DFT results

Ta2SrO6 in Pnma, #62 (geometry optimized with r2SCAN) was studied in CAM-B3LYP, where its calculated band gap equals 8.00 eV. Measurements on it find a band gap of 4.4 eV (orthorhombic). Bi2Cs3I6Cl3 in P-3m1, #164 was studied in r2SCAN meta-GGA, where its calculated band gap equals 2.40 eV. As measured, it has a band gap of 2.07 eV. Within GGA-PBEsol, HoVO4 in I41/amd is found to have a volume of 13.0 Å³ per atom. Experimentally, it has a volume of 12.98 Å³/atom (diffraction). spinel Ti2LiO4 in Fd-3m, #227 was studied in r²SCANh (remark: the same as without the splitting, since it is a metal in r²SCANh), where its highest phonon at Γ with LO-TO splitting equals 649 cm⁻¹. Within evGW0, Al2Mg3Si3O12 in Ia-3d, #230 (geometry optimized with r2SCAN) is found to have a calculated band gap of 8.97 eV. In the lab, Al2Mg3Si3O12 (Ia-3d) shows a band gap of 8.7 eV (pyrope, 300 K, normal-incidence specular reflectance). Within PBE+D3, FeCaSi2O6 in C2/c, #15 (remark: of the electrons alone, at long wavelengths) is found to have a refractive index of 3.87 and a birefringence of 4.22. When it is measured, the refractive index is 1.73 (hedenbergite, at 589 nm, single value) and the size of the birefringence is 0.027 (hedenbergite, at 589 nm). Al2MgO4 spinel in Fd-3m, #227 was studied in r²SCAN+D4 (remark: without LO-TO splitting), where its top optical phonon equals 776 cm⁻¹. As measured, it has a highest zone-centre phonon of 768 cm⁻¹ (cubic spinel, single crystal, confocal Raman). AlFe in Pm-3m, #221 was studied in PBE+D3, where its volume equals 11.5 Å³ per atom. Experimentally, it has a volume of 12.32 Å³/atom (diffraction). Within r²SCAN0, Bi2Sr2O5 in Pnma, #62 (geometry optimized with r2SCAN) is found to have a calculated least direct gap of 4.22 eV. Within MS2, hexagonal La2O3 is found to have a calculated least direct gap of 4.16 eV. Experiment gives La2O3 (C-form, Ia-3) an optical gap of 5.6 eV (film, onset of strong absorption, UV absorption edge). γ-WAg2O4 was studied in r²SCAN+D4, where its volume equals 14.4 Å³ per atom. La5Ge3 in P63/mcm, #193 was studied in r2SCAN meta-GGA, where its lattice constant a equals 9.024 Å and its lattice constant c equals 6.979 Å. In experiments on La5Ge3 (P63/mcm), a = 8.96, c = 6.8 Å (hexagonal). Within SCAN, tetragonal Nb5Ge3 is found to have a lattice constant a of 10.159 Å and a lattice constant c of 5.114 Å. Experiment gives Nb5Ge3 (I4/mcm) a = 10.165, c = 5.135 Å (tetragonal, X-ray diffraction). Cu2Mg in Fd-3m, #227 was studied in rev-vdW-DF2, where its volume equals 14.4 Å³ per atom. Measurements on it find a volume of 14.42 Å³/atom (diffraction). Co3S4 in Fd-3m was studied in B3LYP, where its energy of formation equals -0.61 eV per atom. Experimentally, Co3S4 (Fd-3m) has a formation enthalpy of -359.2 kJ/mol (298 K). Within BEEF-vdW, MAX-phase AlCr2C is found to have an elastic constant C33 of 353 GPa, an elastic constant C44 of 130 GPa and an elastic constant C66 of 136 GPa. half-Heusler SnNiHf was studied in revPBE, where its lattice constant a equals 6.158 Å. Measurements on it find a = 6.076 Å (laboratory powder XRD). Within rev-vdW-DF2, spinel Sn3N4 is found to have an elastic constant C33 of 249 GPa, an elastic constant C44 of 126 GPa and an elastic constant C66 of 126 GPa. hexagonal Laves phase Al2Hf was studied in PET-OMat (a learned potential that was trained on PBE), at its own relaxed structure and not DFT's, where its volume equals 17.3 Å³ per atom. Within revPBE, HoAu3 in Pmmn is found to have an energy of formation of -0.72 eV per atom. RhGe in Pnma was studied in rVV10, where its energy of formation equals -0.47 eV per atom. Experimentally, it has a formation enthalpy of -110 kJ/mol, or -0.59 eV per atom (by direct synthesis calorimetry). CeNaP2Se6 in P21/c, #14 was studied in r²SCAN+D4, where its spin moment of Ce equals 1.00 μB. Within HSE06+D3, SnFeRh2 in I4/mmm, #139 is found to have an energy of formation of -0.71 eV per atom. Within vdW-DF-cx, double perovskite WZnBa2O6 is found to have a lattice constant a of 8.097 Å. In the lab, it shows a = 8.116 Å. Ir2Ce in Fd-3m, #227 was studied in OFR2, where its spin moment of Ce equals 0.00 μB. geikielite (MgTiO3) in R-3 was studied in r²SCAN+D3 (remark: of the electrons alone, at long wavelengths), where its refractive index equals 2.09 and its birefringence equals 0.271. As measured, it has a refractive index of 2.19 (geikielite (hexagonal), mean index). BaB6 in Pm-3m (on the HSE06 structure) was studied in G₀W₀@HSE06, where its calculated least direct gap equals 0.75 eV. Sn3MgCs2Se8 in P212121, #19 was studied in revPBE (remark: it relaxed far from the starting structure), where its energy of formation equals -0.76 eV per atom. Within QSGW, orthorhombic GaLiSe2 (geometry optimized with r2SCAN) is found to have a calculated band gap of 4.33 eV. When GaLiSe2 (Pna21) is measured, the band gap is 3.34 eV (single crystal, 298 K). Within AM05, cubic perovskite TiBaO3 is found to have a lattice constant a of 3.976 Å. Experiment gives it a = 4.01 Å (cubic perovskite). zinc blende BeTe was studied in AM05, where its calculated least direct gap equals 3.59 eV. In the lab, it shows a smallest direct gap of 4.1 eV (zinc blende, 300 K, optical reflection). Within rVV10, antifluorite Be2B is found to have a bulk modulus of 147 GPa. Experiment gives Be2B (Fm-3m) a bulk modulus of 152 GPa (ceramic, contains BeO and BeB2 impurities, some porosity).